DFT results

Formula  Symmetry  System  expt.  Method  Result
Pb3CGe2  P3m1  -  -  PET-OMat-S (machine-learned potential)  arithmetic mean of the Voigt and Reuss shear moduli 16.90 GPa; Hill-averaged Young's modulus 44.71 GPa; C11 63.26 GPa; C12 32.41 GPa; C13 27.22 GPa; C33 79.38 GPa
F12HgPt2Zn  P-1  -  -  DFT (PBEsol)  arithmetic mean of the Voigt and Reuss shear moduli 22.01 GPa; Hill-averaged Young's modulus 58.10 GPa; polycrystalline Poisson's ratio ν (Hill average) 0.320; polycrystalline longitudinal sound velocity 3.412 km/s; polycrystalline shear wave velocity 1.757 km/s
AlGa3In4N8  P3m1  -  -  MACE-MPA-0 (machine-learned potential)  arithmetic mean of the Voigt and Reuss shear moduli 61.59 GPa; Hill-averaged Young's modulus 158.8 GPa; C11 206.1 GPa; C12 81.15 GPa; C13 75.97 GPa; C33 258.7 GPa
AsCoRu  P4/nmm  -  -  PET-OMat-S (machine-learned potential)  arithmetic mean of the Voigt and Reuss shear moduli 77.65 GPa; Hill-averaged Young's modulus 206.9 GPa; C11 284.3 GPa; C12 159.5 GPa; C13 144.6 GPa; C33 398.1 GPa
pyrite-type GeO2  -  on the lattice of RuO2  unstrained GeO2 (amorphous, glass): Young's modulus = 43.3 GPa; unstrained GeO2 (amorphous, vitreous): shear modulus = 18.9 GPa (77 K), Poisson's ratio = 0.19 (77 K)  PET-OMat-S (machine-learned potential)  arithmetic mean of the Voigt and Reuss shear moduli 107.5 GPa; Hill-averaged Young's modulus 263.9 GPa; C11 299.6 GPa; C12 91.88 GPa; C44 110.0 GPa; polycrystalline Poisson's ratio ν (Hill average) 0.227
Hf3S5Se  P3m1  -  -  PET-OMAD-S+D3(BJ) (machine-learned potential)  arithmetic mean of the Voigt and Reuss shear moduli 33.44 GPa; Hill-averaged Young's modulus 81.31 GPa; C11 136.7 GPa; C12 26.66 GPa; C13 17.70 GPa; C33 62.99 GPa
PbSc2ZrO6  P21/c  -  -  MACE-MPA-0 (machine-learned potential)  arithmetic mean of the Voigt and Reuss shear moduli 36.12 GPa; Hill-averaged Young's modulus 94.61 GPa
CoTaTi  P3m1  -  -  EAM (force field)  arithmetic mean of the Voigt and Reuss shear moduli 30.29 GPa; Hill-averaged Young's modulus 84.89 GPa; C11 219.8 GPa; C12 111.7 GPa; C13 88.08 GPa; C33 274.1 GPa
antifluorite Mg2Sn  Fm-3m  -  shear modulus = 34.2 GPa (Voigt average from measured stiffnesses), C11 = 82 GPa, C12 = 20.8 GPa (sound velocities), C44 = 36.6 GPa (sound velocities)  DFT (r2SCAN)  arithmetic mean of the Voigt and Reuss shear moduli 36.72 GPa; Hill-averaged Young's modulus 87.26 GPa; C11 89.29 GPa; C12 25.34 GPa; C44 40.27 GPa
ordered AlP0.25As0.75  Cc  -  -  GFN1-xTB (tight binding)  arithmetic mean of the Voigt and Reuss shear moduli 30.59 GPa; Hill-averaged Young's modulus 79.86 GPa; ω_max(Γ) of the simulation cell 402.9 cm⁻¹; energy relative to the Cm ordering with 42% unlike pairs -0.097 meV per atom
α-GeSe  Pnma  -  -  r2SCAN+rVV10  arithmetic mean of the Voigt and Reuss shear moduli 19.49 GPa; Hill-averaged Young's modulus 47.54 GPa; polycrystalline Poisson's ratio ν (Hill average) 0.220
Ga2InP3  I-4m2  -  -  PET-OMat-S (machine-learned potential)  arithmetic mean of the Voigt and Reuss shear moduli 40.45 GPa; Hill-averaged Young's modulus 101.6 GPa; C11 129.3 GPa; C12 26.15 GPa; C13 51.30 GPa; C33 109.0 GPa